1. tetragonal CoIr₃Sc₆Sn₂ (No. 107): SevenNet-0 (machine-learned potential) bulk modulus 107 GPa
2. tetragonal CMgNi₂Rh (No. 123), at the lattice parameters of MgCoNi₂C: OFR2 net magnetic moment 0.00 μB per atom
3. tetragonal Ni₂V₃ (No. 139): BLYP formation energy -0.16 eV per atom
4. monoclinic Br₃Cl₃Cs₂Pb₂ (No. 8): PBEsol hole mass (harmonic mean over directions) 0.707 m_e, shear modulus (Hill average) 6.91 GPa, Young's modulus (Hill average) 18.34 GPa, highest zone-centre vibration of the computed cell 188.8 cm⁻¹, energy of mixing from CsPbBr3 and CsPbCl3 in the Cmcm structure 2.943 meV/atom, Poisson's ratio (Hill average) 0.327
5. rhombohedral NaSbSe₂ (No. 166): PBEsol theoretical band gap 0.58 eV [measured: NaSbSe2 (Fm-3m): band gap = 1.3 eV (298 K, approximate)]
6. wurtzite MgSe, +2.4% isotropic strain within the (101̄0) plane: GW (G₀W₀@r2SCAN) theoretical band gap 4.29 eV [measured: unstrained MgSe (zinc blende, F-43m): band gap = 4.05 eV (300 K)]
7. hexagonal IrLaPt (No. 187): PBEsol density of states within about 0.2 eV of the Fermi level 0.320 states/eV per atom, mean Fermi velocity 2.222 10⁵ m/s, shear modulus (Hill average) 42.58 GPa, Young's modulus (Hill average) 115.6 GPa, elastic constant C11 271.2 GPa, elastic constant C12 189.6 GPa
8. orthorhombic AlGaW₄ (No. 65): r2SCAN (remark: doubtful: the average over energy may be far from the value at the Fermi level itself, and can even change the other way) density of states within about 0.4 eV of the Fermi level 0.611 states/eV per atom
9. triclinic C₂N₂S₂Sn (No. 2): r2SCAN+rVV10 (remark: doubtful: two programs disagree under rVV10) lattice constant a 4.824 Å [measured: a = 4.924 Å (single crystal, single-crystal X-ray diffraction, on the paper's own axes)]
10. cubic Ba₂InO₆Ru (No. 225), +1% isotropic strain within the (111) plane: LDA (remark: not the ground state) net magnetic moment 0.30 μB per atom
11. monoclinic Ca₂GeSe₄Sn (No. 10): PBEsol lowest optical phonon at the zone centre (negative if imaginary) 32.94 cm⁻¹
12. SrSbNO2 (Ima2): PBEsol (remark: without LO-TO splitting) highest zone-center phonon frequency 843 cm⁻¹
13. rhombohedral CaSSeY (No. 160): MACE-MPA-0 (machine-learned potential) (remark: without LO-TO splitting) highest zone-center phonon frequency 242 cm⁻¹
14. monoclinic GeSi₄Sn₃ (No. 8), -3% [100] uniaxial strain, lateral dimensions fixed: PBEsol density of states within about 0.2 eV of the Fermi level 0.049 states/eV per atom, energy relative to the unstrained cell 9.252 meV/atom, uniaxial stress, positive in tension -3.950 GPa
15. rhombohedral Co₄Ga₃Mn (No. 166): PBEsol density of states within about 0.2 eV of the Fermi level 0.530 states/eV per atom, spin polarisation near the Fermi level 51.75 %, largest spin moment on one atom 2.908 μB
16. ScHf3Nb2 (P-62m), on the lattice of ScHf3Zr2: MS2 theoretical band gap 0.00 eV
17. rhombohedral AlIn₃O₈Zn₂ (No. 166): r2SCAN mean electronic relative permittivity 3.969, long-wavelength refractive index (mean over directions) 1.992, birefringence (extraordinary less ordinary index) -0.017
18. tetragonal N₅Nb₄ (No. 87), +0.75% axial strain in the [100] direction: LDA density of states within about 0.2 eV of the Fermi level 0.225 states/eV per atom
19. monoclinic AsClSe (No. 12), under 2 GPa: rVV10 lowest optical phonon at the zone centre (negative if imaginary) 66.45 cm⁻¹
20. tetragonal NiRh (No. 123): PET-OMAD-S (machine-learned potential) bulk modulus 257 GPa
21. quaternary Heusler AlCoFeTi: PET-OMAD-S (machine-learned potential) shear modulus (Hill average) 123.1 GPa, Young's modulus (Hill average) 303.9 GPa, elastic constant C11 364.7 GPa, elastic constant C12 104.2 GPa, elastic constant C44 118.5 GPa, Poisson's ratio (Hill average) 0.235
22. HgZnSi2P4 (I-4): PET-MAD-S 1.6+D3(BJ) (machine-learned potential) formation energy -0.26 eV per atom
23. tetragonal O₃SZn₄ (No. 121), under 12 GPa: CHGNet 0.3.0 (machine-learned potential) volume 13.0 Å³ per atom
24. tetragonal GaIn₄La₆Zn (No. 139): SevenNet-l3i5 (machine-learned potential) elastic Debye temperature 126.2 K
25. Ni6In5Sn (R32), +0.75% shear strain between [0001] and [1-100]: HSE06 theoretical band gap 0.00 eV
26. cubic CuGaSn (No. 216): PET-OMAD-S (machine-learned potential) volume 18.7 Å³ per atom
27. tetragonal In₂Se₄Sr (No. 97): optB88-vdW (remark: without LO-TO splitting) highest zone-center phonon frequency 232 cm⁻¹
28. Fe6Al3VSi2 (Cmmm): MACE-MPA-0 (machine-learned potential) volume 11.2 Å³ per atom
29. orthorhombic Al₂GaN₄Sc (No. 25): PBEsol (remark: doubtful) hole mass (harmonic mean over directions) 0.904 m_e
30. rhombohedral CuGaSrZn (No. 160): LDA density of states within about 0.2 eV of the Fermi level 0.585 states/eV per atom, mean Fermi velocity 4.885 10⁵ m/s
31. Sn3Te2Se (R32): r2SCAN volume 30.6 Å³ per atom
32. rhombohedral N₂SrTa (No. 166): BEEF-vdW density of states within about 0.2 eV of the Fermi level 0.371 states/eV per atom, mean Fermi velocity 5.352 10⁵ m/s